First-principles data

Crystal, Symmetry, expt., Functional, Remark, Theoretical band gap [eV]
tetragonal Sn3Cs4I2Br10, "P4/m, No. 83", -, HSE06, -, 0.00
orthorhombic AlSiO6P, "I222, No. 23", -, DD-r2SCANH, -, 10.77
monoclinic TiSnF8 (titanium tin fluoride), "P2/c, No. 13", -, HSE06, -, 6.47
tetragonal LuScF6 (lutetium scandium fluoride), "I-4m2, No. 119", -, HSE06, -, 8.64
trigonal Na2La2ZnO5 (sodium lanthanum zinc oxide), "P3m1, No. 156", -, HSE06, -, 3.52
rhombohedral CsMnF4 (cesium manganese fluoride), "R-3, No. 148", -, r2SCAN+U+rVV10, -, 3.10
Hg2RhTaO6, R32, -, r2SCAN, -, 0.48
cubic perovskite CsCdBr3, Pm-3m, CsCdBr3 (P63/mmc): optical gap = 4.1 eV (experimental value quoted from earlier work), HSEsol, -, 1.81
hexagonal CeOBr2, "P6_3/mmc, No. 194", -, r2SCAN+rVV10, -, 1.06
cadmium tin phosphide chalcopyrite, -, band gap = 1.2 eV, HSE06, -, 1.15
trigonal SrMg2Sb2 (strontium magnesium antimonide), "P-3m1, No. 164", -, HSE06, -, 1.50
tetragonal sodium yttrium fluoride (NaYF4), "I4_1/amd, No. 141", -, r2SCAN, -, 7.89
Bi3ThO4F5, P4, -, HSE06, -, 4.25
orthorhombic ZrBrCl, "Pnma, No. 62", -, HSE06, -, 1.20
tetragonal Cs3MnF7 (cesium manganese fluoride), "P4/mbm, No. 127", -, r2SCAN, -, 2.77
rhombohedral RbBaAuC4 (rubidium barium gold carbide), "R3m, No. 160", -, r2SCAN, -, 2.97
trigonal LuAgF4 (lutetium silver fluoride), "P3, No. 143", -, HSE06, -, 4.54
trigonal GaGeTe2, "P3m1, No. 156", -, r2SCAN+D4, -, 0.00
hexagonal ordered In0.4Al0.6F3, "P-6m2, No. 187", -, HSE06, -, 7.39
TbAlS3, R3m, -, r2SCAN+rVV10, 4f levels left out, 2.19
Y2ZnS4, Fd-3m, -, HSE06, -, 1.67
trigonal Bi2Ge2Se5, "P-3m1, No. 164", -, HSE06 with spin-orbit coupling, -, 0.46
cubic TaRb2SbO6, "Fm-3m, No. 225", -, HSE06, -, 3.94
trigonal LiSrScF6 (lithium strontium scandium fluoride), "P321, No. 150", -, DD-r2SCANH with spin-orbit coupling, -, 12.96